With r²SCAN, we obtain for BaBi$_{3}$O$_{4}$Te$_{2}$ in Amm2 a mean atomic volume of 23 Å3/atom.
Calculations on YNiCuSi$_{2}$ in I-4m2 with r²SCAN yield a mean atomic volume of 15 Å3/atom.
With r²SCAN, we obtain for Lu$_{3}$Y$_{12}$Ni$_{2}$ in I4/mmm a mean atomic volume of 30 Å3/atom.
Calculations on MgMnTe2 in I-42d with GGA-PBE yield a mean atomic volume of 33 Å3/atom.
With r²SCAN, we obtain for NdCuO2 in R-3m a mean atomic volume of 17 Å3/atom. Measurements on it find a volume of 16.99 Å³/atom (diffraction).
Calculations on TiFe$_{3}$N in P4/mmm with GGA-PBE yield a mean atomic volume of 11 Å3/atom.
With r²SCAN, we obtain for HfNbPt$_{2}$ in Amm2 a mean atomic volume of 18 Å3/atom.
Calculations on KPdF$_{6}$ in R-3 with r²SCAN yield a mean atomic volume of 14 Å3/atom.
Calculations on Hf$_{3}$Zr$_{2}$Pb$_{2}$C$_{4}$ in R-3m with r²SCAN yield a mean atomic volume of 16 Å3/atom.
Calculations on Cs$_{2}$PbZnF$_{6}$ in Fm-3m with HSE yield a mean atomic volume of 19 Å3/atom.
With r²SCAN+U+rVV10, we obtain for FePdOCl3 in Pmn21 a mean atomic volume of 20 Å3/atom.
With GGA-PBE, we obtain for Rb$_{3}$VSe$_{4}$ in I-43m a mean atomic volume of 36 Å3/atom.
Calculations on CaIrO3-type manganese sesquioxide with r²SCAN yield a mean atomic volume of 9 Å3/atom. Experimentally, Mn2O3 (Ia-3) has a volume of 10.43 Å³/atom (diffraction).
With r²SCAN+U, we obtain for CuMn$_{2}$O$_{4}$ (copper manganite) in I4$_{1}$/a a mean atomic volume of 11 Å3/atom. Experimentally, CuMn2O4 (Fd-3m) has a volume of 10.25 Å³/atom (diffraction).
Calculations on MnPdCl6 in R-3 with r²SCAN+U+rVV10 yield a mean atomic volume of 21 Å3/atom.
With GGA-PBE, we obtain for RbLaIrO6 in F-43m a mean atomic volume of 17 Å3/atom.
Calculations on LaIr$_{3}$PtBe$_{4}$ in I4mm with r²SCAN yield a mean atomic volume of 14 Å3/atom.
Calculations on Na$_{2}$CS$_{3}$ (sodium thiocarbonate) in C2/c with r²SCAN yield a mean atomic volume of 26 Å3/atom.
Calculations on YPS in P2$_{1}$/m with r²SCAN yield a mean atomic volume of 20 Å3/atom.
With r²SCAN+rVV10, we obtain for CsK$_{2}$YCl$_{6}$ in Fm-3m a mean atomic volume of 39 Å3/atom.
With r²SCAN, we obtain for NiUS$_{3}$ in Pnma a mean atomic volume of 19 Å3/atom.
With r²SCAN, we obtain for RbLiS in P4/nmm a mean atomic volume of 24 Å3/atom. In experiments on it, the volume is 23.67 Å³/atom (diffraction).
Calculations on La$_{2}$LuAlO$_{6}$ in R-3 with r²SCAN yield a mean atomic volume of 13 Å3/atom.
With r²SCAN, we obtain for Zr3Ni2RhAl3 in P-62m a mean atomic volume of 16 Å3/atom.